DFT results

| compound | space group | system | method | remark | result | experimental value |
|---|---|---|---|---|---|---|
| thortveitite (scandium disilicate) | - | +1% biaxial strain in the (001) plane | PET-MAD-S 1.6 (machine-learned potential) | - | mean atomic volume 11.6 A^3/atom | unstrained Sc2Si2O7 (C2/m): volume 11.47 Å³/atom (diffraction) |
| SnAuCuAg | F-43m | - | DFT-LDA | - | mean density of states in a window of roughly ±0.2 eV centred on EF 0.228 states/eV per atom; mean magnitude of the group velocity on the Fermi surface 10.84 10⁵ m/s | - |
| In2CoMn | Fm-3m | at 3 GPa | DFT-LDA | doubtful | mean density of states in a window of roughly ±0.2 eV centred on EF 0.835 states/eV per atom; degree of spin polarisation around EF -44.93 % | - |
| CdZnSSe | P3m1 | -0.5% biaxial strain in the (0001) plane | GGA-PBE | - | a-axis length 4.099 Å; lattice parameter c 6.783 Å; density ρ 4.859 g cm⁻³; mean NN distance 2.438 Å; shortest Cd–neighbor distance in the first coordination shell 2.545 Å; longest Cd–X distance (X = first-shell neighbor) 2.674 Å | - |
| ordered In0.5Al0.5N | I-42d | +3.6% biaxial strain in the (001) plane | GGA-PBEsol | doubtful | mean electronic dielectric constant ε∞ 6.418; directionally averaged long-wavelength refractive index 2.533 | - |
| NbPbSr2O6 | P4/mmm | - | GGA-PBEsol | - | mean density of states in a window of roughly ±0.2 eV centred on EF 0.059 states/eV per atom | - |
| Cd2MgS2Se | P3m1 | - | HSEsol | - | calculated band-gap energy 1.97 eV | - |
| VNbTi2Si4 | Pmmm | -1.5% biaxial strain in the (001) plane | GGA-PBEsol | - | mean atomic volume 14.0 A^3/atom | - |
| Pb2SSe | C2/m | - | DFT-LDA | - | Hill shear modulus 34.64 GPa; aggregate Young's modulus Y (VRH) 87.53 GPa; VRH Poisson's ratio 0.263; longitudinal wave speed cL in a polycrystal 3.568 km s⁻¹; speed of sound (shear waves, polycrystal) 2.022 km s⁻¹; Debye temperature from elastic wave velocities 226.7 K | - |
| ordered Sn0.5Ge0.25Si0.25 | P-4m2 | - | PBE+D3 | - | mean atomic volume 28.7 A^3/atom | - |
| ordered Cd0.5Zn0.5Te | P-4m2 | on the lattice of HgZnTe2 | GGA-PBEsol | - | elastic tensor component C33 61.02 GPa; elastic tensor component C44 25.11 GPa; VRH Poisson's ratio 0.316; longitudinal wave speed cL in a polycrystal 3.451 km s⁻¹; speed of sound (shear waves, polycrystal) 1.788 km s⁻¹; Debye temperature from elastic wave velocities 189.8 K | - |
| GaAlP2 | P3m1 | +1.6% uniaxial strain along [0001] | r²SCAN | - | reciprocal of the direction-averaged inverse hole effective mass 0.335 m_e | - |
| SnSb2S2Te2 | - | sheet, +2% biaxial strain in its plane | rSCAN | doubtful | E_vac − E_VBM 5.43 eV | - |
| ReTiSe3Te | P3m1 | at 6 GPa | r2SCAN+D3(BJ) | - | a-axis length 3.411 Å; lattice parameter c 12.15 Å; density ρ 8.122 g cm⁻³; mean NN distance 2.535 Å; ⟨d⟩ from the Ti site to its 6 NNs 2.607 Å | - |
| Cu2ZnZrS4 | I-4 | - | PET-OMat-S (machine-learned potential) | - | formation energy from the elements -0.80 eV per atom | - |
| MgSr2B2S6 | C2/m | - | HSE06+D3(BJ) | - | calculated min. direct gap 2.677 eV | - |